Computed values

CaSn2O4 (Imma)
functional: G0W0 with the Bethe-Salpeter equation (from r2SCAN)
remark: estimated for the indirect exciton, with the direct one at 2.75 eV
theoretical optical band gap (G0W0-BSE): 2.57 eV

MgZn2Se3 (Cc, monoclinic)
functional: G0W0 with the Wannier-Mott model (from r2SCAN)
remark: with the binding by the Wannier-Mott model
theoretical optical band gap (G0W0-BSE): 3.22 eV
energy of the lowest-lying direct excitonic state at the G₀W₀+BSE level: 3.22 eV

B20 RuSi
functional: G0W0 with the Wannier-Mott model (from r2SCAN)
remark: estimated for the indirect exciton, with the direct one at 0.55 eV, and with the binding by the Wannier-Mott model
theoretical optical band gap (G0W0-BSE): 0.43 eV
measured: band gap 0.31 eV (activated resistivity)

LaAuO3 (Pbcm, orthorhombic)
functional: G0W0 with the Bethe-Salpeter equation (from r2SCAN)
theoretical optical band gap (G0W0-BSE): 2.61 eV
energy of the lowest-lying direct excitonic state at the G₀W₀+BSE level: 2.61 eV
theoretical E_b of the optical-gap exciton: 1.08 eV

YGaN2 (Pmc21)
functional: G0W0 with the Wannier-Mott model (from r2SCAN)
remark: estimated for the indirect exciton, with the direct one at 2.39 eV, and with the binding by the Wannier-Mott model
theoretical optical band gap (G0W0-BSE): 2.24 eV